With HISS, we obtain for GaCoRuTi in F4̄3m (remark: without LO-TO splitting) a highest zone-center phonon of 287 cm⁻¹.
With r2SCAN, we obtain for As₂O₃ in P31c (at 5 gigapascals) (remark: without LO-TO splitting) a highest zone-center phonon of 766 cm⁻¹. Measurements on As2O3 (P21/c) at ambient pressure find a highest zone-centre phonon of 814 cm⁻¹ (Raman).
Calculations on SnCd₄Te₅ in R3̄m (constrained to the Pb₄SnTe₅ lattice) with PBEsol (remark: without LO-TO splitting) yield a highest zone-center phonon of 113 cm⁻¹.
Calculations on YLaSb₂B₂N₂ in P4mm with PBEsol (remark: without LO-TO splitting) yield a highest zone-center phonon of 1441 cm⁻¹.
Calculations on SnMgK₂Te₄ in I4̄2m with PBEsol (remark: without LO-TO splitting) yield a highest zone-center phonon of 246 cm⁻¹.
Calculations on Sn₃Ba₂O₈ in C2/m (+0.75% (001) biaxial strain) with rigid-ion Morse (force field) (remark: without LO-TO splitting) yield a highest zone-center phonon of 736 cm⁻¹.
Calculations on Ni₂YLa₂ in Cmmm with HSE06 (remark: without LO-TO splitting) yield a highest zone-center phonon of 146 cm⁻¹.
With r2SCAN, we obtain for Au₂KRbSeS in Amm2 (remark: without LO-TO splitting) a highest zone-center phonon of 321 cm⁻¹.